{"formula": "monoclinic AlRhCl6", "sg": "C2, monoclinic", "xc": "HSE06+D3", "V/N [Å^3/atom]": 23}
{"formula": "tetragonal CsCl2", "sg": "I4/mmm, tetragonal", "xc": "r2SCAN", "V/N [Å^3/atom]": 39}
{"formula": "tetragonal Hf3Si2", "sg": "P4/mbm, tetragonal", "xc": "r2SCAN", "V/N [Å^3/atom]": 18}
{"formula": "rhombohedral Sc2GeSb", "sg": "R-3m, rhombohedral", "xc": "MACE-MPA-0 (machine-learned potential)", "V/N [Å^3/atom]": 23}
{"formula": "CsTaAs2", "sg": "I-42d", "xc": "PBEsol", "V/N [Å^3/atom]": 37}
{"formula": "cubic Rb2PoCl6", "sg": "Fm-3m, cubic", "xc": "MS-B86bl", "V/N [Å^3/atom]": 37}
{"formula": "monoclinic ZnMgCd4Se5Te", "sg": "Cm, monoclinic", "xc": "PBEsol", "V/N [Å^3/atom]": 28}
{"formula": "trigonal Y2H2ClI3", "sg": "P3m1, trigonal", "xc": "PET-OMat-S+D3(BJ) (machine-learned potential)", "V/N [Å^3/atom]": 24}
{"formula": "orthorhombic barium fluorozirconate", "sg": "Cmme, orthorhombic", "case": "biaxially strained by -1.5% in the (001) plane", "xc": "r2SCAN", "V/N [Å^3/atom]": 15, "expt.": "unstrained BaZrF6 (Cmme): volume = 15.02 Å³/atom (293 K, diffraction)"}
{"formula": "monoclinic ZnTi2Cl4", "sg": "C2/m, monoclinic", "case": "under 2 GPa", "xc": "rVV10", "V/N [Å^3/atom]": 22}
{"formula": "AgInTe2O8", "sg": "C2/m", "xc": "MACE-MPA-0 (machine-learned potential)", "V/N [Å^3/atom]": 17}
{"formula": "hexagonal GaBNAs", "sg": "P-6m2, hexagonal", "xc": "r²SCAN+rVV10", "V/N [Å^3/atom]": 16}
{"formula": "tetragonal SnRuIrTi", "sg": "I-4m2, tetragonal", "xc": "SevenNet-0 (machine-learned potential)", "remark": "doubtful: it relaxed to a cell whose proportions differ from the given one's by over 8%", "V/N [Å^3/atom]": 16}
{"formula": "trigonal Al2InN3", "sg": "P-3m1, trigonal", "case": "under 9 GPa", "xc": "PBEsol", "V/N [Å^3/atom]": 9}
{"formula": "rhombohedral YRbS2", "sg": "R-3m, rhombohedral", "xc": "PET-OMAD-S (machine-learned potential)", "V/N [Å^3/atom]": 26, "expt.": "volume = 26.95 Å³/atom (302 K, diffraction)"}
{"formula": "tetragonal InMn2AgTe4", "sg": "I-42m, tetragonal", "case": "biaxially strained by -1.5% in the (001) plane", "xc": "MS0", "V/N [Å^3/atom]": 32}
{"formula": "orthorhombic BiTa5", "sg": "Cmmm, orthorhombic", "xc": "SevenNet-l3i5 (machine-learned potential)", "remark": "doubtful: it relaxed to a cell whose proportions differ from the given one's by over 8%", "V/N [Å^3/atom]": 19}
{"formula": "Sc3CoIn2", "sg": "P4/mmm", "case": "-2.4% biaxial strain in the (110) plane", "xc": "BEEF-vdW", "V/N [Å^3/atom]": 20}
{"formula": "tetragonal zinc selenogallate", "sg": "P-42m, tetragonal", "xc": "r2SCAN", "V/N [Å^3/atom]": 24}
{"formula": "Co4Si3Ge5", "sg": "P-43m", "xc": "PBEsol", "V/N [Å^3/atom]": 14}
{"formula": "cubic TlLiCs2Cl6", "sg": "Fm-3m, cubic", "xc": "r2SCAN", "V/N [Å^3/atom]": 28}
{"formula": "cubic NbGaSr2O6", "sg": "Fm-3m, cubic", "xc": "MACE-MPA-0+D3(BJ) (machine-learned potential)", "V/N [Å^3/atom]": 13}
{"formula": "monoclinic ScLuRb2S4", "sg": "P2/m, monoclinic", "xc": "r²SCAN+D3(BJ)-ATM", "V/N [Å^3/atom]": 25}
{"formula": "orthorhombic VCdCuO4", "sg": "Cmcm, orthorhombic", "xc": "r²SCAN+D3(BJ)", "V/N [Å^3/atom]": 12, "expt.": "volume = 12.72 Å³/atom (diffraction)"}